Calculated properties

Within r2SCAN meta-GGA, rhombohedral Fe₆CoSi [R3m, #160] is found to have a compression modulus of 180 GPa. Within r²SCAN+rVV10, tetragonal PtSe [P4₂/m, #84] is found to have a compression modulus of 139 GPa. Within r²SCAN+rVV10, orthorhombic TaRhSi [Pnma, #62] is found to have a compression modulus of 261 GPa. monoclinic InVO₂ [C2/m, #12] was studied in r2SCAN meta-GGA, where its compression modulus equals 129 GPa. cubic Ca₃ZnO [Pm-3m, #221] was studied in r2SCAN meta-GGA, where its compression modulus equals 52 GPa. monoclinic RuSi₃₁B₁₆P₁₆ [C2, #5] was studied in r2SCAN meta-GGA, where its compression modulus equals 126 GPa. Within r2SCAN meta-GGA, orthorhombic Sr₄ZnSi₃ [Amm2, #38] is found to have a compression modulus of 40 GPa. Within r2SCAN meta-GGA, monoclinic Pr₂NiRu [P2₁/m, #11] is found to have a compression modulus of 64 GPa. Within r²SCAN+rVV10, monoclinic KCOF₃ (potassium trifluoromethoxide) [P2₁/c, #14] is found to have a compression modulus of 26 GPa. cubic SrPb₁₅Se₁₆ [Im-3m, #229] was studied in r²SCAN+rVV10, where its compression modulus equals 54 GPa. Within r2SCAN meta-GGA, KSr2Si4O10F [P21/c] is found to have a compression modulus of 59 GPa. tetragonal IrZn₄ [I4/m, #87] was studied in GGA-PBEsol, where its compression modulus equals 143 GPa. triclinic Sc₇NbW₁₂O₄₈ [P1, #1] was studied in r2SCAN meta-GGA, where its compression modulus equals 38 GPa. Within r2SCAN meta-GGA, cubic Ba₂ScPaO₆ [Fm-3m, #225] is found to have a compression modulus of 139 GPa. orthorhombic TiMn₂B₄ [Immm, #71] was studied in r2SCAN meta-GGA, where its compression modulus equals 240 GPa. Within r²SCAN+rVV10, hexagonal La₁₀Bi₃Te₃ [P-62m, #189] is found to have a compression modulus of 57 GPa. Within r2SCAN meta-GGA, cubic V₃Mn₄Al [Im-3m, #229] is found to have a compression modulus of 103 GPa. Ac2Ir [Pnma] was studied in r2SCAN meta-GGA, where its compression modulus equals 35 GPa. tetragonal HfNi₂Al₅ [I4/mmm, #139] was studied in r2SCAN meta-GGA, where its compression modulus equals 135 GPa. As measured, HfB2 (P6/mmm) has a bulk modulus of 282 GPa (powder, radial X-ray diffraction under pressure). Within r²SCAN+rVV10, hexagonal hafnium diboride is found to have a compression modulus of 260 GPa. Within r²SCAN+rVV10, triclinic In₇VSe₂₀ [P1, #1] is found to have a compression modulus of 17 GPa. LaNi4Pt [Cmmm] was studied in r2SCAN meta-GGA, where its compression modulus equals 158 GPa. Within r2SCAN meta-GGA, Co8Rh15VS32 [R-3m] is found to have a compression modulus of 104 GPa. Cu20CrO12(AsO4)7 [P1] was studied in r²SCAN+U, where its compression modulus equals 92 GPa.